First-principles data

Calculations on monoclinic CrP2O6 (No. 15) with DFT-HSE06 yield a volume of 12.1 Å³/atom.
Calculations on orthorhombic Ti4Cr2Ge5 (No. 72) with DFT-r2SCAN yield a volume of 15.1 Å³/atom.
With vdW-DF-cx, we obtain for trigonal InSb2Se3 (No. 164) a volume of 26.6 Å³/atom.
With DFT-r2SCAN, we obtain for CuAl2-type Ta2Ni a volume of 15.4 Å³/atom. When it is measured, the volume is 15.69 Å³/atom (diffraction).
Calculations on monoclinic RuNbO4 (No. 12) with DFT-r2SCAN yield a volume of 11.2 Å³/atom.
Calculations on monoclinic Sn5Se6 (No. 12) with DFT-r2SCAN yield a volume of 27.7 Å³/atom.
Calculations on tetragonal Rh3Ga (No. 139) with DFT-r2SCAN yield a volume of 13.7 Å³/atom.
With DFT-r2SCAN, we obtain for tetragonal NbV2O6 (No. 136) a volume of 10.5 Å³/atom.
Calculations on monoclinic LiVP2Se6 (No. 5) with r²SCAN+rVV10 yield a volume of 22.8 Å³/atom.
With r²SCAN+rVV10, we obtain for tetragonal Ba4BiSbO (No. 107) a volume of 36.6 Å³/atom.
Calculations on orthorhombic BaYCuS3 (No. 63) with DFT-r2SCAN yield a volume of 23.2 Å³/atom.
With DFT-r2SCAN, we obtain for orthorhombic HfCrSi (No. 62) (spin polarization neglected) a volume of 15.0 Å³/atom.
With DFT-r2SCAN, we obtain for hexagonal LaCo3SiB (No. 191) a volume of 12.7 Å³/atom.
With DFT-r2SCAN, we obtain for tetragonal Ba2CuOsO6 (No. 139) a volume of 13.3 Å³/atom.
Calculations on cubic Rb2NaGaF6 (No. 225) with DFT-r2SCAN yield a volume of 14.7 Å³/atom.
Calculations on cubic Ga8BiAs7 (No. 216) with r²SCAN+rVV10 yield a volume of 23.5 Å³/atom.
With DFT-r2SCAN, we obtain for CeRhGe (Pnma) a volume of 19.5 Å³/atom. When it is measured, the volume is 19.69 Å³/atom (diffraction).
With vdW-DF-cx, we obtain for Sb4Te3Se3 (Cm) a volume of 29.2 Å³/atom.
Calculations on Bi2FeGaO6 (R3) with DFT-r2SCAN yield a volume of 12.4 Å³/atom.
Calculations on pyrite-type ZnSe2 (Pa-3) with r²SCAN+rVV10 yield a volume of 20.6 Å³/atom.
Calculations on Ti3WMo2B4 (Amm2) with DFT-r2SCAN yield a volume of 11.3 Å³/atom.
Calculations on kagome-staircase manganese orthovanadate with r²SCAN+U yield a volume of 11.9 Å³/atom. As measured, it has a volume of 11.99 Å³/atom (diffraction).
Calculations on BaGeN2 (Cmce) with DFT-r2SCAN yield a volume of 16.6 Å³/atom.
Calculations on monoclinic La5O2NS4 (No. 12) with DFT-HSE06 yield a volume of 22.0 Å³/atom.
With DFT-r2SCAN, we obtain for Hf2Ti2C3 (C2/m) a volume of 13.0 Å³/atom.
Calculations on tetragonal CaHgZn2Te4 (No. 121) with r²SCAN+rVV10 yield a volume of 33.2 Å³/atom.
With DFT-r2SCAN, we obtain for β-lanthanum (spin polarization neglected) a volume of 36.9 Å³/atom. In the lab, La (Fm-3m) shows a volume of 37.03 Å³/atom (diffraction).
With DFT-r2SCAN, we obtain for rhombohedral TiVH4 (No. 166) a volume of 6.8 Å³/atom.
With DFT-r2SCAN, we obtain for cubic GeTe (Fm-3m) a volume of 26.7 Å³/atom. In the lab, it shows a volume of 27.16 Å³/atom (diffraction).
Calculations on CuCrO4 (Cmcm) with r²SCAN+U+rVV10 yield a volume of 11.5 Å³/atom.
With DFT-r2SCAN, we obtain for Y2HgO4 (C2/m) a volume of 14.8 Å³/atom.
Calculations on orthorhombic Fe5Ir7 (No. 65) with DFT-r2SCAN yield a volume of 13.4 Å³/atom.